rock-salt CaTe (Fm-3m) by SCAN => electron effective mass 0.36 m_e
rock-salt BaO by GGA-PBEsol => electron effective mass 0.49 m_e; vs experiment: BaO (phase not stated): electron mass = 0.86 m_e (500 to 700 K, polaron, Hall mobility)
w-BN (P63mc) by GGA-PBE => electron effective mass 0.42 m_e
Al2InP2As (#156) by GGA-PBE (remark: doubtful) => electron effective mass 0.36 m_e
sphalerite-type CdTe, -3% uniaxial strain along [111], other dimensions held by revPBE+D3(BJ) => electron effective mass 0.08 m_e; vs experiment: unstrained CdTe (F-43m): electron mass = 0.096 m_e
cuprite (Cu2O) by rev-vdW-DF2 => electron effective mass 0.94 m_e; vs experiment: electron mass = 1 m_e (cuprite, single crystal, 1.2 K, magneto-absorption up to 32 T with exciton level fit)
zinc gallium selenide ZnGa2Se4 (#82), on the lattice of ZnGa2S4 by PBE+D4 => electron effective mass 0.16 m_e
potassium magnesium hydride KMgH3 (#221), -0.75% uniaxial strain along [111] by GGA-PBEsol => electron effective mass 0.35 m_e
In2AlAs3 (Imm2) by revTPSS => electron effective mass 0.04 m_e
scandium aluminum nitride ScAl2N3 (#156), +1% uniaxial strain along [0001] by PBE+D2 => electron effective mass 1.18 m_e
alpha-LiAlO2 (R-3m) by GGA-PBE => electron effective mass 0.52 m_e
rock-salt ZnO (#225), at 3 GPa by GGA-PBEsol => electron effective mass 0.19 m_e; vs experiment: ZnO (wurtzite, P63mc) at ambient pressure: electron mass = 0.27 m_e